With GGA-PBE, we obtain for the Ir-Cu-Al compound IrCuAl2 (P3m1) (in the NiCuAl2 lattice) a calculated energy gap of 0.00 eV.
Calculations on the hafnium molybdenum tantalum silicide Hf4MoTa5Si6 (P3) with GGA-PBE yield a calculated energy gap of 0.00 eV.
In experiments on unstrained ZrS3 (P21/m), the optical gap is 2.0 eV (rounded literature value). With r2SCAN+D3(BJ), we obtain for ZrS3 (zirconium trisulphide) (P21/m) (-1% biaxial strain parallel to (001)) a calculated energy gap of 1.31 eV.
With r2SCAN+rVV10, we obtain for an ultrathin sheet of niobium tungsten sulfide NbW2S6 (isotropic in-plane strain of +2%) a calculated energy gap of 0.00 eV.
Calculations on a sheet of PbZnSe2 (+1.5% biaxial strain in its plane) with PBE0@PBE yield a calculated energy gap of 2.19 eV.
Experiment gives unstrained KF (rocksalt, Fm-3m) a band gap of 10.7 eV. Calculations on rock-salt potassium fluoride (uniaxial [001] strain of +2%, laterally clamped) with GW (G₀W₀@LDA) yield a calculated energy gap of 10.09 eV.
With HSEsol, we obtain for the calcium scandium hafnium oxide CaSc2HfO6 (P4/mmm) a calculated energy gap of 2.79 eV.
With HSE06@PBE, we obtain for H-LaBO3 (P21/m) a calculated energy gap of 7.09 eV.
With LDA, we obtain for Mn2P2S3Se3 (Cm) (-1.5% (001) biaxial strain, out-of-plane dimension fixed) a calculated energy gap of 0.53 eV.
In the lab, HfSe2 (P-3m1) shows a band gap of 1.1 eV. With GW (G₀W₀@PBE), we obtain for 1T-hafnium(IV) selenide (P-3m1) a calculated energy gap of 0.95 eV.
Calculations on the lithium tantalum oxide Li5TaO5 (C2/m) (uniaxial [100] strain of +1.6%, laterally clamped) with rSCAN yield a calculated energy gap of 4.28 eV.
Calculations on the magnesium zinc oxide Mg3Zn2O5 (R-3m) with HSE06 yield a calculated energy gap of 4.72 eV.